How well do first-principles methods describe half-Heusler LuPdSb?

### Lattice constant a
| source | value | notes |
|---|---|---|
| PBEsol | 6.436 Å | calculated |
| lab | 6.452 Å | polycrystal, powder X-ray diffraction |